{"compound": "Hf5TiN6", "space_group": "P-6m2", "system": "neutral Ti vacancy, 48-atom cell, from the pure elements", "method": "r2SCAN meta-GGA", "remark": "doubtful", "defect formation energy [eV]": 4.13}
{"compound": "LaOBr", "space_group": "No. 129", "method": "MS-PBEl", "calculated energy band gap [eV]": 4.28, "experimental value": "band gap 5.35 eV (powder, diffuse reflectance)"}
{"compound": "lithium niobate-type MgTiO3", "system": "strontium at the titanium position, substituted fraction x = 1/8", "method": "SCAN0", "calculated gap between the highest occupied and lowest unoccupied levels [eV]": 3.158, "total magnetization of the cell [μ_B]": 2, "largest single-site spin moment (m_max) [μ_B]": 0.584}
{"compound": "Hf3TiS2Se6", "space_group": "C2/m", "system": "sheet, 1 layer", "method": "rVV10", "cleavage energy [J/m2]": 0.38}
{"compound": "B20 NiSi", "space_group": "P213", "system": "Ge substituting for Si, 1 in 16", "method": "r2SCAN meta-GGA", "ΔE_sub [eV]": 0.72}
{"compound": "RhAsS", "space_group": "Pca21", "method": "TASK", "calculated energy band gap [eV]": 1.55, "experimental value": "RhAsS (phase not stated): band gap 1.2 eV"}
{"compound": "AgSb3 (silver antimonide)", "space_group": "No. 166", "system": "neutral interstitial nitrogen atom, supercell size: 52 atoms, chemical potential limit: Sb-rich", "method": "PET-OMat-S (machine-learned potential)", "defect formation energy [eV]": 1.83}
{"compound": "YTaN2 (yttrium tantalum nitride)", "space_group": "No. 194", "system": "lutetium at the yttrium position, substituted fraction x = 1/8", "method": "HSE06 hybrid DFT", "density of states N(E) averaged over approximately EF ± 0.4 eV [states/eV per atom]": 0.023}
{"compound": "ordered Sc0.6Ga0.4N", "system": "(001)-cut slab, approximately 8 Å thick, {110} in cubic notation", "method": "HSE06 hybrid DFT", "calculated min. direct gap [eV]": 0.898}
{"compound": "intermetallic Y3Ag2Al7", "space_group": "No. 12", "system": "zinc at the aluminum position (6-fold site), substituted fraction x = 1/21", "method": "HISS", "density of states N(E) averaged over approximately EF ± 0.4 eV [states/eV per atom]": 0.299}
{"compound": "Sb2Te3", "space_group": "No. 164", "system": "atomically thin sheet, thickness of 3 layers", "method": "optB88-vdW", "cleavage energy [J/m2]": 0.33}
{"compound": "TiNb2Si5Ge", "space_group": "No. 5", "method": "optB86b-vdW", "calculated energy band gap [eV]": 0.00}